Computed values

According to DFT-PBEsol, trigonal Hf₃TiP₄ (P-3m1, trigonal) has an electronic DOS in a window of about ±0.4 eV centered on the Fermi energy of 0.301 states/eV per atom and an energy relative to the P3m1 ordering of 2.738 meV atom⁻¹.
According to r2SCAN+rVV10, trigonal Ti₃NbSe₈ (P-3m1, trigonal) has an electronic DOS in a window of about ±0.4 eV centered on the Fermi energy of 0.385 states/eV per atom.
According to LAK, cubic MgTi₂O₄ (Fd-3m, cubic) has an electronic DOS in a window of about ±0.4 eV centered on the Fermi energy of 0.595 states/eV per atom.
According to DFT-PBEsol, tetragonal IrMn (P4/mmm, tetragonal) ((001)-plane biaxial strain: +0.5%) has an electronic DOS in a window of about ±0.4 eV centered on the Fermi energy of 0.986 states/eV per atom, a largest on-site spin moment of 2.070 μ_B, an orbital magnetic moment μ_L of the most magnetic species of 0.062 μ_B, a strain-induced change in total energy of 0.833 meV atom⁻¹ and an average in-plane stress (tensile positive) of 2.091 GPa.
At the DFT (r2SCAN) level, orthorhombic Zn₅Ir₆Al (Immm, orthorhombic) (uniaxial strain ∥ [100]: +2%, transverse dimensions constant) shows an electronic DOS in a window of about ±0.4 eV centered on the Fermi energy of 0.670 states/eV per atom, a strain-induced change in total energy of 6.279 meV atom⁻¹ and a uniaxial stress σ (positive in tension) of 7.272 GPa.
At the WC level, tetragonal In₅GaTe₈ (I-4, tetragonal) shows an electronic DOS in a window of about ±0.4 eV centered on the Fermi energy of 0.307 states/eV per atom.
According to DFT (LDA), hexagonal HfZrCu₂Ga₂ (P-6m2, hexagonal) has an electronic DOS in a window of about ±0.4 eV centered on the Fermi energy of 0.661 states/eV per atom.
At the HISS level, monoclinic NiPt (P2/m, monoclinic) (uniaxial strain ∥ [001]: +2%) shows an electronic DOS in a window of about ±0.4 eV centered on the Fermi energy of 0.308 states/eV per atom, an electron spin polarization in an energy window around E_F of -21.26 % and a largest on-site spin moment of 1.339 μ_B. When unstrained Ni0.5Pt0.5 (alloy, Fm-3m) is measured, the ordered moment is 0.28 μB (for Ni, magnetic diffuse neutron scattering).
According to r2SCAN+rVV10, trigonal Mo₃IrPtAl₃ (P3, trigonal) (P3 site ordering, fraction of unlike pairs = 58%) has an electronic DOS in a window of about ±0.4 eV centered on the Fermi energy of 0.728 states/eV per atom and an energy relative to the R3 ordering of -5.713 meV atom⁻¹.
According to vdW-DF-C09, monoclinic WNb₃S₇Te (Pm, monoclinic) (+2.4% equibiaxial strain in (001), other strain components zero) has an electronic DOS in a window of about ±0.4 eV centered on the Fermi energy of 0.609 states/eV per atom.
According to DFT-PBEsol, HfFeRhIn (F-43m) has an electronic DOS in a window of about ±0.4 eV centered on the Fermi energy of 0.438 states/eV per atom.
According to hybrid DFT (HSE06), trigonal In₄SeS (P-3m1, trigonal) has an electronic DOS in a window of about ±0.4 eV centered on the Fermi energy of 0.225 states/eV per atom.